Simulation summary

- scandium aluminate perovskite (Pnma), (001) surface plane, 9.8 Å thick: DFT-PBE ionization potential 6.47 eV
- Li$_4$NF (I4$_1$/a), substitutional O impurity at the N site, 1 of 8 replaced: DFT-PBEsol substitution energy -2.23 eV
- CuPt-type In$_{0.5}$Al$_{0.5}$P, neutral Li interstitial, 28-atom supercell, elemental reference states: PBE+D3 (remark: doubtful: it includes the strain energy of another functional's geometry) formation energy 0.28 eV
- chalcopyrite zinc tin arsenide (I$\bar{4}$2d): rev-vdW-DF2 volume 26.5 Å³ per atom [measured: volume = 25.04 Å³/atom (diffraction)]
- SnSSe (P3m1), sheet, 3 layers: PBE+D3(BJ) cleavage energy 0.37 J/m²
- hafnium nitride chloride (R$\bar{3}$m), neutral Cl antisite on the N site, +1.6% biaxial strain in the (0001) plane of the ordered structure, 24-atom supercell: PBE+D3(BJ) calculated widest gap near the Fermi level 1.623 eV, calculated gap between filled and empty levels 1.343 eV [measured: undoped HfNCl (β, R-3m): band gap = 3.5 eV (indirect, approximate)]
- ordered AlAs$_{0.5}$Sb$_{0.5}$ (R3m), neutral H interstitial, 28-atom supercell, elemental reference states: DFT-PBEsol formation energy 1.18 eV
- SrCaPbTiO$_6$ (I$\bar{4}$): RPBE calculated band gap 1.86 eV
- KEuAu2Al2 (Cm), (010) surface, 4.9 Å film: DFT-PBE work function 2.35 eV
- gallium(III) nitride, film, in (10$\bar{1}$0) orientation,, ≈8 Å thick, Ga → In substitution at the outermost Ga sites: SCAN electron affinity 4.42 eV
- ordered HfNCl$_{0.5}$Br$_{0.5}$ (R3m), neutral vacant N site (site 2 of 2), 24-atom supercell, elemental reference states: SevenNet-0+D3(BJ) (machine-learned potential) formation energy 4.09 eV
- CoNiB$_2$ (Pmn2$_1$), (100) surface plane, 4.5 Å thick: DFT (LDA) (remark: doubtful: it includes the strain energy of another functional's geometry) surface energy 3.41 J/m²
- TaW2 (Fmmm), (001) surface, 6.8 Å film: DFT (r2SCAN) density of states within about 0.2 eV of the Fermi level 0.810 states/eV per atom
- TaMoC2 (Imm2), (100) surface, 5.9 Å film: PET-OMAD-S (machine-learned potential) surface energy 3.19 J/m²
- Hf$_2$GaSb$_3$ (P$\bar{4}$m2), neutral vacant Sb site (8-fold site), 24-atom supercell: DFT-PBEsol density of states within about 0.4 eV of the Fermi level 0.440 states/eV per atom
- MnNiAl (P6$_3$/mmc): SevenNet-l3i5 (machine-learned potential) elastic constant C44 40.16 GPa
- HfTe2 (P-3m1), sheet, 2 layers: DFT (LDA) density of states within about 0.2 eV of the Fermi level 0.283 states/eV per atom
- GeSb2Te4, Si substituting for Sb (site 1 of 2) in a sheet, 1 in 8: DFT-PBE (remark: doubtful) work function 4.95 eV
- silicon carbide (P3m1), substitutional N impurity at the C site (site 4 of 5), 1 of 20 replaced: PBE0 calculated widest gap near the Fermi level 2.093 eV, calculated gap between filled and empty levels 0.000 eV [measured: undoped SiC (hexagonal, P63mc): band gap = 3.26 eV]
- Nb$_3$CN$_2$ (P$\bar{6}$m2), neutral vacant N site, 24-atom supercell, elemental reference states: MACE-MPA-0 (machine-learned potential) formation energy 2.90 eV
- TiGeSi (C2/c), (001) surface plane, 8.7 Å thick: PW91 density of states within about 0.2 eV of the Fermi level 0.777 states/eV per atom
- ordered InTe$_{0.5}$Se$_{0.5}$ (R3m): r2SCAN+D3(BJ) calculated band gap 0.42 eV
- PtPd5GeSi2 (P1), neutral Ge-on-Pd antisite (site 5 of 5), 27-atom cell, from the pure elements: PET-MAD-S 1.6 (machine-learned potential) formation energy 1.84 eV
- dhcp cobalt, (10$\bar{1}$0) surface plane, 4.3 Å thick: MEAM (force field) surface energy 1.97 J/m² [measured: Co (Fm-3m): mean surface energy = 2.282 J/m² (high temperature, near melting point)]
- SnSi$_7$GeC$_7$ (R3m): DFT (LDA) longitudinal speed of sound in a polycrystal 9.144 km/s, transverse speed of sound in a polycrystal 5.468 km/s, elastic Debye temperature 789.8 K
- CoRh$_2$Al$_3$ (P$\bar{3}$m1): DFT-PBE volume 12.9 Å³ per atom
- TiPtGe2 (Pmn21), (100) surface, 3.7 Å film: DFT (r2SCAN) (remark: doubtful: it includes the strain energy of another functional's geometry) surface energy 1.32 J/m²
- Zr$_4$CN$_3$ (C2/m), (010) surface plane, 4.9 Å thick: DFT-PBEsol density of states within about 0.2 eV of the Fermi level 0.466 states/eV per atom
- MgPt$_2$Al, film, in (001) orientation,, ≈10-Å-thick layer, indices in the ordered crystal's lattice basis: DFT-PBEsol lattice constant a 4.909 Å, lattice constant b 4.945 Å, mean distance to the nearest neighbour 2.552 Å, height between the outermost atoms 8.667 Å
- AlBN$_2$ (Cm), (010) surface plane, 4.1 Å thick: HSE06@PBE ionization potential 5.76 eV
- C14 Laves phase KAu$_2$ (P6$_3$/mmc), (10$\bar{1}$0) surface plane, 5.0 Å thick: DFT-PBE mean distance to the nearest neighbour 3.066 Å, distance between the film's outermost nuclei 4.137 Å, shortest distance between two atoms 2.791 Å
- boron nitride (P$\bar{6}$m2), substitutional O impurity at the N site (site 1 of 2), 1 of 18 replaced: rev-vdW-DF2 (remark: doubtful: the moment doesn't fit the electron count, so bands are partly filled on this k-mesh) net spin moment of the cell 0.869 μB, largest spin moment on one atom 0.068 μB